GaSc3O6 in R-3, no. 148
functional: SevenNet-l3i5 (machine-learned potential)
bulk modulus: 142 GPa

PdNiGeSi in Pm, no. 6
functional: MACE-MPA-0 (machine-learned potential)
remark: without LO-TO splitting
top zone-centre optical mode: 342 cm⁻¹

Ti2TaNbO8 in Pnc2, no. 30, in the unit cell of Al2TaNbO8
functional: DFT (LDA)
remark: doubtful
DOS within ~0.4 eV of E_F: 0.515 states/eV per atom

ScInAl2O6 in P-3m1
functional: GW (G0W0 from PBE)
calculated bandgap energy: 4.74 eV

Sr2MnRePb4 in I-4m2, no. 119
functional: DFT (LDA)
DOS within ~0.2 eV of E_F: 0.793 states/eV per atom
spin polarization ratio near the Fermi energy: -8.84 %
largest local magnetic moment (spin contribution): 3.259 μ_B

GaAlAs2 in Pmn21
functional: GFN1-xTB (tight binding)
Debye temperature from elastic constants: 298.0 K

LaNiHgSi in Cmmm, no. 65
functional: DFT-PBEsol
DOS within ~0.2 eV of E_F: 0.685 states/eV per atom

Li2NbOsO6 in R3, no. 146
functional: PBE+rVV10L
DOS within ~0.2 eV of E_F: 0.590 states/eV per atom

PbSnBr4 in C2/m, no. 12
functional: rev-vdW-DF2
density ρ: 5.088 g/cm^3
avg. NN distance r_NN: 3.023 Å
a-axis length: 12.93 Å
b-axis length: 4.381 Å
c lattice constant: 7.586 Å
β (conventional cell): 101.3 deg

BiCu3S3 in R-3, no. 148, (0001) biaxial strain, ε_∥ = +1.6%, ε_⊥ = 0
functional: DFT-PBE
elastic strain energy: 4.204 meV/atom
direction-averaged in-plane stress σ_ip (positive for tension): 2.100 GPa

Sc4InN5 in I4/m, +2% biaxial strain in the (001) plane
functional: DFT-PBEsol
elastic strain energy: 10.78 meV/atom
direction-averaged in-plane stress σ_ip (positive for tension): 7.276 GPa

NiAs-type MoN in P63/mmc
functional: PET-OMat-S (machine-learned potential)
shear modulus (VRH average): 133.7 GPa
modulus of elasticity (Hill average): 352.5 GPa
elastic constant C11: 495.7 GPa
elastic constant C12: 234.4 GPa
elastic constant C13: 233.2 GPa
elastic constant C33: 522.6 GPa
experiment: MoN (P63mc): shear modulus = 190 GPa (ultrasonic sound velocities)

Cd3Y2In3 in P-6m2, no. 187
functional: PET-OMat-S (machine-learned potential)
formation energy per atom: -0.12 eV per atom

Pb7S4Se3 in R-3m, no. 166, R-3m atomic arrangement with 29% mixed pairs
functional: DFT-PBEsol
atomic volume: 26.8 A^3/atom

YSc2N3 in Immm, no. 71, under 4 GPa
functional: DFT (r2SCAN)
atomic volume: 12.3 A^3/atom

NbW4 in C2/m, no. 12
functional: DFT (LDA)
DOS within ~0.2 eV of E_F: 0.409 states/eV per atom

Cs3Cl2Br in Immm, no. 71
functional: DFT-PBEsol
atomic volume: 42.9 A^3/atom

Ge3Si7 in Cm, -2.4% uniaxial strain along [010]
functional: DFT-PBE
calculated E_g^dir: 0.492 eV

Lu3Gd2Tl3 in P6_3/mcm, no. 193
functional: PBE+U
a-axis length: 8.998 Å
c lattice constant: 6.582 Å

Ta2Nb3N5 in C2/m, no. 12, under 12 GPa
functional: DFT (r2SCAN)
atomic volume: 10.4 A^3/atom

Li3N in P6/mmm, -1% biaxial strain in the (0001) plane
functional: DFT-PBEsol
calculated bandgap energy: 1.09 eV
experiment: unstrained Li3N (hexagonal alpha-Li3N, P6/mmm): band gap = 2.18 eV (single crystal, optical measurement)

CuIn2SnO6 in P-6m2, no. 187, under biaxial strain of -1% in the (0001) plane
functional: DFT-PBEsol
magnetic moment: 0.10 μB per atom

beta-indium monoselenide
functional: PBE+D4+SOC
calculated E_g^dir: 0.349 eV
experiment: band gap = 1.34 eV (12 K, photoluminescence)

Mg2NiCd2Zn in F222, +2% uniaxial strain along [100], other dimensions held
functional: vdW-DF2
DOS within ~0.4 eV of E_F: 0.346 states/eV per atom
elastic strain energy: 1.868 meV/atom
tension-positive uniaxial stress: 1.609 GPa

Cs2AgInBr3Cl3 in Cmcm
functional: DFT-PBEsol
remark: doubtful
shear modulus (VRH average): 11.50 GPa
modulus of elasticity (Hill average): 29.89 GPa
ν_H: 0.300
longitudinal wave velocity of the polycrystalline aggregate: 2.975 km/s
speed of sound (shear waves, polycrystal): 1.591 km/s
Debye temperature from elastic constants: 169.3 K

LiCoF4 in P2_1/c, no. 14, -3% [100] uniaxial strain
functional: PBEsol+U
remark: not the ground state
largest local magnetic moment (spin contribution): 3.302 μ_B
experiment: unstrained LiCoF4 (P21/c): ordered moment = 3.62 μB (for Co, 2 K, neutron powder diffraction)

InGa3As4 in P3m1, no. 156
functional: PET-OMat-S (machine-learned potential)
elastic constant C44: 27.77 GPa
ν_H: 0.258
H_V (empirical estimate): 4.872 GPa
longitudinal wave velocity of the polycrystalline aggregate: 4.393 km/s
speed of sound (shear waves, polycrystal): 2.510 km/s
Debye temperature from elastic constants: 282.9 K

TaSiC2 in Pm, no. 6, -2.25% [001] uniaxial strain, lateral dimensions fixed
functional: CHGNet 0.3.0 (machine-learned potential)
elastic strain energy: 4.019 meV/atom
tension-positive uniaxial stress: -4.552 GPa

Nb2O5 in I4/mmm
functional: DFT-PBE
density ρ: 3.294 g/cm^3
avg. NN distance r_NN: 1.918 Å
a-axis length: 5.270 Å
mean distance d_avg of the 5 nearest atoms from the Nb site: 1.926 Å
experiment: Nb2O5 (phase not stated): density = 4.47 g/cm³

Pb6SeTe5 in P-3m1, no. 164, -1% [11-20] uniaxial strain
functional: DFT (r2SCAN)
average transverse strain: 0.310 %

GeSi2N4 in Cc, no. 9, under biaxial strain of -1% in the (010) plane
functional: DFT-PBE
distance from Ge to its farthest first-shell neighbor: 1.866 Å
out-of-plane strain ε_⊥ for the (010) orientation: 0.595 %

AlB2-type calcium disilicide
functional: PET-OMAD-S (machine-learned potential)
elastic constant C11: 96.70 GPa
elastic constant C12: 98.94 GPa
elastic constant C13: 21.77 GPa
elastic constant C33: 96.99 GPa
elastic constant C44: 37.55 GPa